| crystal | space group | system | method | remark | magnetic moment per atom [μB per atom] | measured |
|---|---|---|---|---|---|---|
| NpBr$_{3}$ | #176 | +2.4% (0001) biaxial strain | HSE06 | - | 1.0 | - |
| AuUSb$_{2}$ | #129 | +1% (001) biaxial strain | r²SCAN | - | 0.0 | unstrained AuUSb2 (P4/nmm): saturation moment per atom = 0.2 μB (1.9 K, spontaneous magnetization) |
| Pd$_{2}$FeSe$_{2}$ | #72 | -2.4% uniaxial deformation along [010], cell otherwise fixed | r²SCAN | - | 0.5 | - |
| CoPd$_{2}$Mn | #139 | - | HSE12 | - | 1.8 | - |
| Rb2LiHoF6 | Fm-3m | - | GGA-PBEsol | - | 0.4 | - |
| HoAs2O4I | P4/mmm | - | GGA-PBEsol | - | 0.5 | - |
| RhRb$_{2}$CsO$_{4}$ | #119 | uniaxial strain ε = -2% along [001] | GGA-PBEsol | - | 0.2 | - |
| Au$_{5}$AgCo | #160 | opposite spins on successive (11-20) layers | r²SCAN | - | 0.0 | - |
| PrNiSi | P4/nmm | - | r2SCAN+SOC | 4f moments left out | 0.0 | - |
| Ni$_{4}$CoFe$_{2}$ | #44 | - | HSE12s | - | 1.7 | - |
| Ni4MnY2Sb3 | P-4m2 | - | MS1 | - | 0.4 | - |
| MgNdPO | #166 | under biaxial strain of +1.6% in the (11-20) plane, other dimensions fixed | HSE06 | - | 0.8 | - |
| FeNaO$_{6}$I | #149 | pressurized to 5 GPa | LDA+U | - | 0.4 | - |
| RuLaBa$_{2}$O$_{6}$ | #148 | - | LAK | - | 0.3 | - |
| Mn$_{2}$CaP$_{2}$ | #139 | ferromagnetic configuration | GGA-PBEsol | - | 0.4 | - |
| Rh2CoSi | I4/mmm | - | GGA-PBEsol | - | 0.5 | - |
| NiPt$_{3}$Co$_{2}$Fe$_{6}$ | #38 | +2.25% (100) biaxial strain | GGA-PBEsol | - | 1.8 | - |
| D022 VPt3 | I4/mmm | +1.5% biaxial strain in the (100) plane | rMGGAC | - | 0.3 | unstrained VPt3 (I4/mmm): saturation moment per atom = 0.025 μB (4.2 K, high-field magnetization to 150 kOe) |
| Cu$_{5}$PtCo | #160 | -1.2% (0001) biaxial strain | r²SCAN | - | 0.3 | - |
| CrFeIr2 | Pmmm | +1% biaxial strain in the (001) plane | GGA-PBEsol | doubtful | 0.5 | - |
| GaHgMn$_{4}$C$_{2}$ | #187 | - | SCAN | - | 1.3 | - |
| NiPtFeCo | #99 | - | r²SCAN | - | 1.6 | NiPtFeCo (alloy, Fm-3m): saturation moment per atom = 1.452 μB (50 K, isothermal magnetization) |
| CuFeAg$_{2}$P$_{2}$O$_{8}$ | #81 | uniaxial strain ε = +3% along [001] | PBEsol+U | - | 0.4 | - |
| Ni$_{6}$Fe$_{5}$Mn | #65 | - | r²SCAN | - | 1.8 | - |